Within AM05, tetragonal CaMg2Pd9 (#123) is found to have a density of states within about 0.4 eV of the Fermi level of 0.827 states/eV per atom. A two-dimensional structure of rhombohedral MgGa2Te4 (#166) (1 ML) was studied in LDA (remark: doubtful: the gap is so narrow that the bands may be crossed or inverted), where its calculated smallest direct gap equals 0.094 eV. Within PBEsol, a Pt dopant on a Pd site (Pt_Pd) in tetragonal CaPdRuGe2 (#119) (substituted fraction x = 1/5) is found to have a substitution energy of -0.23 eV. Within r²SCAN, the (11-20) surface of Ti4AlSiC2 (P-6m2) (4.5 Å film) is found to have a work function of 3.52 eV. Within PBEsol, a Sn dopant on an In site (Sn_In) (site 1 of 2) in tetragonal ordered In0.5Ga0.5As (#121) (substituted fraction x = 1/8) (remark: doubtful) is found to have a substitution energy of 0.69 eV. Within PBEsol, N substituting for C in YScCS (P63mc) (1 in 8) is found to have a substitution energy of -2.89 eV. Within PBEsol, a (010) slab of monoclinic Sc3Co2Si4 (#12) (t_film = 7.8 Å) is found to have a density of states within about 0.2 eV of the Fermi level of 0.899 states/eV per atom. rhombohedral YMn3AlGa3O12 (#148) was studied in PBEsol (remark: not the ground state), where its Poisson's ratio (Hill average) equals 0.287, its longitudinal speed of sound in a polycrystal equals 7.840 km/s, its transverse speed of sound in a polycrystal equals 4.284 km/s and its elastic Debye temperature equals 666.2 K. orthorhombic Ag2GeS3 (#36) was studied in evGW0@r2SCAN, where its calculated band gap equals 1.82 eV. In the lab, it shows a band gap of 2.04 eV (powder, UV-vis diffuse reflectance). A (010) slab of monoclinic Cs3IrF6 (#12) (t_film = 9.6 Å) was studied in HSEsol+SOC, where its calculated band gap equals 2.91 eV. Within PBEsol, the (010) surface of MnCoB2 (Pmc21) (4.0 Å film) is found to have a work function of 4.73 eV. Within LDA, a Pb dopant on a Te site (Pb_Te) (4-fold site) in tetragonal Ga2Te5 (#87) (substituted fraction x = 1/20) is found to have a calculated widest gap near the Fermi level of 0.780 eV and a calculated gap between filled and empty levels of 0.780 eV. Experimentally, Ga2Te5 (I4/m) has a smallest direct gap of 1.36 eV (film, optical absorption corrected for scattering).